Computed values

[r2SCAN] La-Hf-Rh compound LaHfRh [P4/nmm]: number of electrons in occupied 5d states per La atom = 2.3, centroid of the occupied La 5d PDOS (EF = 0) = -1.61 eV, number of electrons in occupied 4f states per La atom = 0.1, centroid of the occupied La 4f PDOS (EF = 0) = -1.78 eV, number of electrons in occupied 5d states per Hf atom = 2.8, centroid of the occupied Hf 5d PDOS (EF = 0) = -2.22 eV
[r2SCAN] Mg5CrSe6 (magnesium chromium selenide) [C2/m]: hydrostatic pressure coefficient of the energy gap = -13.6 meV/GPa, theoretical band gap volume deformation potential = 0.91 eV, theoretical volume deformation potential of the minimum direct band gap = 0.84 eV, logarithmic volume derivative of the magnetic moment = 0.13, B = 67.0 GPa
[r2SCAN] ScNb3S6 (scandium niobium sulfide) [P6322]: ⟨q_Bader⟩(Sc) = 1.83 e, ⟨q_Bader⟩(Nb) = 1.52 e, ⟨q_Bader⟩(S) = -1.07 e
[r2SCAN] UCo4Sn [F-43m], 119Sn Mössbauer spectrum: Sn isomer shift δ (vs. CaSnO3 or SnO2) = 1.60 mm/s, ΔEQ(Sn) = 0.00 mm/s
[r2SCAN] SnGaRhNiLa [P4/nmm]: number of electrons in occupied 5d states per La atom = 2.1, centroid of the occupied La 5d PDOS (EF = 0) = -2.44 eV, number of electrons in occupied 4f states per La atom = 0.2, centroid of the occupied La 4f PDOS (EF = 0) = -1.65 eV, number of electrons in occupied 3d states per Ni atom = 8.9, centroid of the occupied Ni 3d PDOS (EF = 0) = -1.73 eV
[r2SCAN] Mg-Rh-Ag compound Mg6RhAg [I4/mmm]: L* (CIELAB colour) = 85, a* = 0.00, CIELAB b* = -3, C*ab = 3
[r2SCAN] Rb-Hg compound Rb2Hg7 [P-3m1]: mean imaginary part of the interband dielectric function from 800 to 2500 nm = 18
[r2SCAN] La2PtAl6Ge4 (lanthanum platinum aluminum germanide) [R-3m]: density of states at the Fermi energy = 0.23 per eV per atom
[HSE06] CaIn6Te10 (calcium indium telluride) [C2]: theoretical Eg = 1.70 eV
[r2SCAN+rVV10] Cs4NpO5 (cesium neptunium oxide) [I4/m]: theoretical Eg = 1.82 eV
[r2SCAN] SrPbF6 (strontium lead fluoride) [Fm-3m]: electron density-of-states effective mass = 1.0 mₑ, Nc at room temperature = 2.7e+19 cm^-3, energy offset of the second conduction band from the first = 4.60 eV, effective mass of holes = 7.6 mₑ, effective hole mass for density of states calculations = 25 mₑ, hole effective density of states (Nv) at room temperature = 3.1e+21 cm^-3
[r2SCAN] TiVC2 (titanium vanadium carbide) [P63/mmc]: saturation magnetisation μ_0M_s = 0.19 T, spin polarization at EF = 37 %
[r2SCAN] GdMnB4 (gadolinium manganese boride) [Pbam]: volume = 9.8 Å³ per atom [measured: volume 9.87 Å³/atom (diffraction)]
[r2SCAN] BaSrPd2Ga2 [P-3m1]: Sr quadrupolar coupling magnitude = 28.7 MHz, frequency of the uppermost Sr NQR line = 4.78 MHz, main component Vzz of the EFG tensor at Pd = 6.84 ×10²¹ V/m², ηQ(Pd) = 0.00, Pd quadrupolar coupling magnitude = 109 MHz, frequency of the uppermost Pd NQR line = 32.8 MHz
[r2SCAN+U] MgFe2O5 (magnesium iron oxide) [Cmcm]: ⟨q_Bader⟩(Mg) = 1.76 e, ⟨q_Bader⟩(Fe) = 1.96 e, ⟨q_Bader⟩(O) = -1.14 e
[r2SCAN+rVV10] C6H7N3OS [P-1]: B/G ratio = 2.15, longitudinal wave velocity = 4.28 km/s, transverse acoustic velocity = 2.29 km/s, mean sound velocity vm = 2.56 km/s, Debye temperature θD = 363 K, minimum lattice contribution to the thermal conductivity = 1.1 W m⁻¹ K⁻¹
[r2SCAN] SrRh2P4O14 [P-1]: elastic constant C44 = 77.8 GPa, elastic constant C55 = 71.9 GPa, elastic constant C66 = 35.4 GPa, elastic constant C14 = 4.5 GPa, elastic constant C15 = 10.8 GPa, elastic constant C16 = -24.5 GPa
[r2SCAN+rVV10] Sn3SbSe6 [P21/m]: plasma energy = 1.67 eV, root mean square (RMS) electron velocity on the Fermi surface = 3.26 ×10⁵ m/s, ρ0 × λ = 60.7 ×10⁻¹⁶ Ω m², smallest principal plasma frequency = 0.99 eV, plasma frequency along the direction where it is highest = 2.18 eV, resistivity scaling figure of merit ρλ for the best axis = 37.2 ×10⁻¹⁶ Ω m²
[r2SCAN] Y-Zr-Pt compound Y2ZrPt9 [P4/mmm]: real relative permittivity (n² − k²) at 633 nm = 23, imaginary part of the dielectric function at 633 nm = 31
[r2SCAN+rVV10] YRb2P2S7 [C2]: convex hull distance ΔE_hull = 0.0 meV per atom, cohesive energy (E_coh) = 4.12 eV/atom, calculated density = 2.96 g cm⁻³
[r2SCAN+rVV10] C13H12F3IN2 [P-1]: formation enthalpy = -0.20 eV/atom
[r2SCAN] Mg-Zr-Al compound MgZrAl [P-62m]: L* (CIELAB colour) = 80, a* = -5, CIELAB b* = 6, C*ab = 7
[r2SCAN] Al2Cu2PdIrTi2 [P-4m2]: number of electrons in occupied 3d states per Ti atom = 2.9, centroid of the occupied Ti 3d PDOS (EF = 0) = -2.31 eV, number of electrons in occupied 5d states per Ir atom = 8.1, centroid of the occupied Ir 5d PDOS (EF = 0) = -3.50 eV, number of electrons in occupied 4d states per Pd atom = 9.2, centroid of the occupied Pd 4d PDOS (EF = 0) = -4.14 eV
[r2SCAN+U] SrMn3P4O14 [P21/c]: compression modulus = 89 GPa